Simulation summary

Within GGA-PBEsol, Sr$_4$SeTe$_2$S [Cmmm, No. 65] is found to have a volume per atom of 32.4 Å3/atom.
InGaAl2N4 [C2/m] (at 4 GPa) was studied in PBE0, where its volume per atom equals 9.4 Å3/atom.
Within LAK, WRuSiGe$_3$ [Amm2, No. 38] is found to have a volume per atom of 14.9 Å3/atom.
GaAlAsSb [Pmc2$_1$, No. 26] was studied in LDA, where its volume per atom equals 25.1 Å3/atom.
Ru$_2$Si [Fm$\bar{3}$m, No. 225] was studied in MS1, where its volume per atom equals 14.5 Å3/atom.
Within GGA-PBEsol, CuO [P4$_2$/mmc, No. 131] is found to have a volume per atom of 10.7 Å3/atom. In the lab, CuO (C2/c) shows a volume of 10.13 Å³/atom (diffraction).
CaIrN [P4$_2$/mmc, No. 131] was studied in PET-OMAD-S (machine-learned potential) (remark: doubtful: it relaxed to a cell whose proportions differ from the given one's by over 8%), where its volume per atom equals 15.1 Å3/atom.
Within r²SCAN, Ru$_2$CuAl$_3$ [Cmmm, No. 65] is found to have a volume per atom of 13.1 Å3/atom.
Within optB88-vdW, In$_2$AuBi$_3$ [Cm, No. 8] is found to have a volume per atom of 29.2 Å3/atom.
Within mBEEF, OsB$_2$ [P6$_3$/mmc, No. 194] is found to have a volume per atom of 8.8 Å3/atom. Measurements on OsB2 (Pmmn) find a volume of 9.14 Å³/atom (diffraction).
Within r²SCAN+rVV10, Mg$_2$YPd$_2$ [I4/mmm, No. 139] is found to have a volume per atom of 19.9 Å3/atom.
TiMo$_3$S$_2$Se$_6$ [P3m1, No. 156] (under biaxial strain of -1.5% in the (0001) plane) was studied in GFN1-xTB (tight binding) (remark: doubtful: it relaxed to a cell whose proportions differ from the given one's by over 8%), where its volume per atom equals 19.0 Å3/atom.
ErOF [R-3m] was studied in r²SCAN, where its volume per atom equals 12.9 Å3/atom.
RhPtCu$_2$Te$_8$ [C2/m, No. 12] was studied in r²SCAN+D3(BJ)-ATM, where its volume per atom equals 24.8 Å3/atom.
Within mBEEF, Mn2SiMoC4 [P3m1] is found to have a volume per atom of 11.5 Å3/atom.
Within r²SCAN, Ge$_7$C [Amm2, No. 38] (under biaxial strain of +1.6% in the (001) plane) is found to have a volume per atom of 20.4 Å3/atom.